Simulation summary

CuAu-ordered GaP₀.₅As₀.₅ by HSE03 -> calculated min. direct gap 1.802 eV; vs observed: GaP0.5As0.5 (alloy, F-43m): smallest direct gap 2.04 eV (polycrystal, 1e+17 carriers per cm³, 300 K, electroreflectance)
ordered Ge₀.₄Si₀.₆C in P3m1, under biaxial strain of +1.5% in the (0001) plane by HSE06@PBE -> calculated min. direct gap 4.207 eV
Zn2SeTe in P3m1, +1.5% biaxial strain in the (11-20) plane, other dimensions held by revPBE -> calculated min. direct gap 0.428 eV; vs observed: unstrained ZnSe0.5Te0.5 (alloy, F-43m): band gap 2.3 eV
In4Ga2P3Sb3 in Cm, -1.6% biaxial strain in the (001) plane by PBEsol0 -> calculated min. direct gap 1.112 eV
tin(IV) sulfide in Fd3̄m, (001) plane strained biaxially by +1%, remaining dimensions unchanged by PBEsol -> calculated min. direct gap 1.067 eV; vs observed: unstrained SnS2 (CdI2 type, P-3m1): smallest direct gap 2.88 eV (single crystal, forbidden direct transitions, optical absorption)
3C-aluminium nitride, under biaxial strain of +1.6% in the (110) plane by GW (G₀W₀@PBE) -> calculated min. direct gap 5.219 eV; vs observed: AlN (F-43m): smallest direct gap 5.93 eV (film, spectroscopic ellipsometry)
GeTiO3 in R-3, -1% biaxial strain in the (0001) plane by vdW-DF2 -> calculated min. direct gap 2.143 eV
ordered PtSe₀.₂₅S₁.₇₅, 2D slab, in-plane ε_xx = ε_yy = +0.5% by r2SCAN -> calculated min. direct gap 2.076 eV
wolframite-type zinc tungsten oxide by GW (G₀W₀@PBE) -> calculated min. direct gap 4.345 eV
GeSi2N4 in Pm, +2% biaxial strain in the (001) plane by PBE -> calculated min. direct gap 3.329 eV
wurtzite gallium(III) phosphide by GW (G₀W₀@PBEsol) -> calculated min. direct gap 1.984 eV; vs observed: GaP (P63mc): band gap 2.19 eV (nanostructure, film, 10 K, photoluminescence excitation)
ordered Ba₀.₅Sr₀.₅ZrO₃ in Pmm2, -3% [100] uniaxial strain, lateral dimensions fixed by HSE06@PBE -> calculated min. direct gap 5.540 eV